DFT results

crystal	symmetry	system	expt.	method	remark	result
MgCdSn2O4	P3m1	with the lattice vectors of MgCdZn2O4	-	DFT-PBE	-	mean distance to the nearest neighbour 2.047 Å; mean distance from the Sn site to its 4 nearest neighbours 2.221 Å
VS2	-	sheet, on the lattice of VSe2	-	DFT-HSE06	-	net moment 0.33 μB per atom
HfZr4O10	R-3m	-	-	r2SCAN+D3(BJ)-ATM	doubtful: it includes the strain energy of another functional's geometry	energy of formation -3.74 eV per atom
Pt6SbP	I4mm	-	-	PET-OMAD-S (machine-learned potential)	-	lowest optical phonon at the zone centre (negative if imaginary) -62.94 cm⁻¹
Pb4SnS3Te2	I4mm	-	-	DFT (LDA)	-	volume 27.9 Å³ per atom
ZnCoF4	Cmmm	-	-	PET-OMat-S (machine-learned potential)	-	bulk modulus 98 GPa
Cu6AlSn	Pmm2	under uniaxial strain of +3% in the [001] direction	-	DFT-PBEsol	-	volume 13.1 Å³ per atom
Mn2NiCdSb2	R3m	-1% biaxial strain parallel to (10-10)	-	DFT-PBEsol	-	lattice constant c 25.84 Å; density 7.324 g/cm³; mean distance to the nearest neighbour 2.561 Å; shortest distance from Sb to its first shell of neighbours 2.466 Å; longest distance from Sb to its first shell of neighbours 2.968 Å; strain normal to the (10-10) plane 1.234 %
Al4Ga3N5As2	R3m	-	-	DFT-PBEsol	-	density 4.754 g/cm³; mean distance to the nearest neighbour 2.053 Å; lattice constant a 3.117 Å; lattice constant c 66.87 Å; mean distance from the N site to its 4 nearest neighbours 1.909 Å
1T-HfSe2	P-3m1	-	smallest direct gap 2.02 eV (1T, reflectivity)	HSE03	-	theoretical smallest direct gap 1.935 eV
Fe3PtPd4Ni4	Pmm2	+2.25% shear strain between [100] and [010]	-	MACE-MPA-0 (machine-learned potential)	-	energy relative to the unstrained cell 2.296 meV/atom; shear stress 2.459 GPa
NbAs	I41md	-	bulk modulus 180 GPa (tetragonal, high-pressure XRD)	DFT-PBEsol	-	bulk modulus 178 GPa
YSc2InN4	I-4m2	-	-	optB88-vdW	without LO-TO splitting	top optical phonon 500 cm⁻¹
rutile MnF2	P4_2/mnm	(001) in-plane biaxial strain of +3.6%, no out-of-plane cell relaxation	unstrained MnF2 (P42/mnm): ordered moment 5.12 μB (for Mn, neutron powder diffraction)	PBE+U	not the ground state	largest spin moment on one atom 4.516 μB
RhCu3	Cmmm	+1.5% biaxial strain parallel to (001)	-	DFT-PBE	-	volume 12.8 Å³ per atom
MnCo3	P4/mmm	-2% biaxial strain in the (001) plane	-	MEAM (force field)	-	energy relative to the unstrained cell 1.388 meV/atom; mean in-plane stress, positive in tension -0.638 GPa